crystal; space group; case; theory; calculated Eg [eV]; measured
ZrTiSn; I4/mmm; (001) surface, 7.8 Å film; r2SCAN meta-GGA; 0.00; -
(110) Ru4FeAl5 surface; P4/mmm; 4.2 Å film; r2SCAN meta-GGA; 0.00; -
(010) Li3TaO4 surface; C2/m; 4.6 Å film; mBEEF; 1.36; bulk Li3TaO4 (alloy, Fm-3m): band gap = 4.65 eV
ordered LaAl0.5Ga0.5; Cmcm; -; DFT-LDA; 0.00; -